Calculated properties

DFT (r2SCAN) run on monoclinic MnPt2Se6 (C2/m, no. 12) finished: atomic volume = 23.6 A^3/atom
r²SCAN+rVV10 run on trigonal Al3Cl12Ho (P3_112, no. 151) finished: atomic volume = 29.4 A^3/atom
DFT (r2SCAN) run on Sr2Zn3 (Cmcm) finished: atomic volume = 27.6 A^3/atom
optB86b-vdW run on trigonal PbTe2 (P-3m1, no. 164) finished: atomic volume = 33.1 A^3/atom
r²SCAN+U run on rhombohedral Ni7O21Sr9 (R-3c, no. 167) finished: atomic volume = 12.5 A^3/atom
r²SCAN+U run on cubic Cs2F6FeNa (Fm-3m, no. 225) finished: atomic volume = 16.6 A^3/atom [observed: volume = 16.68 Å³/atom (diffraction)]
r²SCAN+U+rVV10 run on triclinic Fe9O24Ti7 (P1, no. 1) finished: atomic volume = 10.5 A^3/atom
DFT (r2SCAN) run on tetragonal AgMgZr2 (P4mm, no. 99) finished: atomic volume = 21.2 A^3/atom
DFT (r2SCAN) run on cubic Ca6O8Ti (Fm-3m, no. 225) finished: atomic volume = 13.9 A^3/atom
DFT (r2SCAN) run on hexagonal CuHfSn (P6_3mc, no. 186) finished: atomic volume = 18.4 A^3/atom
DFT (r2SCAN) run on orthorhombic CCo2GaY (Cmcm, no. 63) finished: atomic volume = 13.7 A^3/atom
r²SCANh run on orthorhombic AlO5Ti2 (Cmc2_1, no. 36) finished: atomic volume = 10.8 A^3/atom
DFT (r2SCAN) run on monoclinic Al3N5Ra3 (C2/c, no. 15) finished: atomic volume = 17.9 A^3/atom
DFT (r2SCAN) run on Er2PdGa3 (Cm) finished: atomic volume = 19.3 A^3/atom
r²SCAN+U run on orthorhombic GaO4V (Cmcm, no. 63) finished: atomic volume = 11.5 A^3/atom
DFT (r2SCAN) run on BaZnO2 (P3121) finished: atomic volume = 16.8 A^3/atom [observed: volume = 16.84 Å³/atom (diffraction)]
hybrid DFT (HSE06) run on cubic Ba3Nb4O12 (Im-3m, no. 229) finished: atomic volume = 13.8 A^3/atom
r²SCAN+rVV10 run on trigonal Ba2Cl2Te (P-3m1, no. 164) finished: atomic volume = 36.6 A^3/atom
hybrid DFT (HSE06) run on orthorhombic LiNb2O5 (Cmcm, no. 63) finished: atomic volume = 12.5 A^3/atom
r²SCAN+rVV10 run on trigonal K2O8RbTbV2 (P-3m1, no. 164) finished: atomic volume = 16.4 A^3/atom [observed: volume = 17.04 Å³/atom (diffraction)]
DFT (r2SCAN) run on orthorhombic Er4Ge4K (Pnma, no. 62) finished: atomic volume = 23.8 A^3/atom
DFT (r2SCAN) run on cubic LiPd6Ti (Fm-3m, no. 225) finished: atomic volume = 14.6 A^3/atom
r²SCAN+D4 run on rhombohedral Ge4Sb2Te7 (R-3m, no. 166) finished: atomic volume = 28.9 A^3/atom
r²SCAN+rVV10 run on α-BaO8P2Sn finished: atomic volume = 13.9 A^3/atom [observed: volume = 14.13 Å³/atom (293 K, diffraction)]